GeSe (Cmc21) by r2SCAN+rVV10 → volume 23.9 A^3/atom; vs expt.: GeSe (Pnma): volume 22.91 Å³/atom (diffraction)
rhenium trioxide (Pm-3m, No. 221) by DFT-r2SCAN → volume 13.2 A^3/atom
Na1 S1 Tl1 (R-3m, No. 166) by DFT-r2SCAN → volume 27.2 A^3/atom
Ca1 H4 La2 O2 (Imm2, No. 44) by DFT-r2SCAN → volume 14.8 A^3/atom
Cl1 K3 S3 (Ama2, No. 40) by r2SCAN+rVV10 → volume 29.4 A^3/atom
Ba4 Hg3 Pd1 (Im-3m, No. 229) by r2SCAN+rVV10 → volume 33.2 A^3/atom
ZnGaAl (Cmcm) by DFT-r2SCAN → volume 16.7 A^3/atom
Pb1 Pt1 Th1 (F-43m, No. 216) by DFT-r2SCAN → volume 26.9 A^3/atom
As2 Ce1 K1 Ni2 (P-3m1, No. 164) by DFT-PBE → volume 21.9 A^3/atom
Cu1 Sc1 Si1 (P4/nmm, No. 129) by DFT-r2SCAN → volume 15.9 A^3/atom
Ge1 Ir2 S1 Se2 (P21, No. 4) by r2SCAN+rVV10 → volume 17.1 A^3/atom
Mo1 Si1 (Pm-3m, No. 221) by DFT-PBEsol → volume 13.8 A^3/atom
silver bismuth disulfide (C2/c, No. 15) by DFT-r2SCAN → volume 23.4 A^3/atom; vs expt.: AgBiS2 (P-3m1): volume 22.79 Å³/atom (diffraction)
F3 K3 O3 W1 (R3, No. 146) by r2SCAN+rVV10 → volume 16.7 A^3/atom
La1 Lu1 Zn2 (P4/mmm, No. 123) by DFT-r2SCAN → volume 23.4 A^3/atom
MgIrAs (Pnma) by r2SCAN+rVV10 → volume 16.2 A^3/atom
Ge2 La1 Na1 O6 (Pmn21, No. 31) by DFT-r2SCAN → volume 10.6 A^3/atom
Ba2Nb3O7 (P4/mmm) by DFT-r2SCAN → volume 13.6 A^3/atom
vanadium dioxyfluoride (Pna21, No. 33) by DFT-r2SCAN → volume 12.3 A^3/atom
silicon disulfide (Pna21, No. 33) by DFT-r2SCAN → volume 22.1 A^3/atom; vs expt.: SiS2 (I-42d): volume 21.34 Å³/atom (diffraction)
K2PdBr4 (P4/mmm) by HSE06+D3 → volume 31.7 A^3/atom; vs expt.: volume 33.79 Å³/atom (diffraction)
Sc2BCl2 (P-3m1) by r2SCAN+rVV10 → volume 19.1 A^3/atom
NdRe4Si2 (Cmmm) by DFT-PBEsol → volume 16.7 A^3/atom
LiCdScF6 (P-31c) by DFT-r2SCAN → volume 12.2 A^3/atom
strontium amide (I41/amd, No. 141) by DFT-r2SCAN → volume 11.8 A^3/atom; vs expt.: volume 11.58 Å³/atom (diffraction)
Cs2TlSb (Fm-3m) by DFT-HSE06 → volume 45.7 A^3/atom
Ac1 Na1 O2 (R-3m, No. 166) by DFT-HSE06 → volume 17.6 A^3/atom
ZrNb3C4 (Pm-3m) by DFT-r2SCAN → volume 11.7 A^3/atom
Br4 Cl1 O3 Y1 (Pc, No. 7) by r2SCAN+rVV10 → volume 23.1 A^3/atom
B1 Ga2 La1 Ru2 (P4/mmm, No. 123) by DFT-r2SCAN → volume 16.6 A^3/atom
Ge1 P1 Sb1 Zn1 (Cc, No. 9) by r2SCAN+rVV10 → volume 23.5 A^3/atom
sodium orthoniobate (P1, No. 1) by DFT-r2SCAN → volume 13.4 A^3/atom; vs expt.: Na3NbO4 (C2/m): volume 12.16 Å³/atom (20 K, diffraction)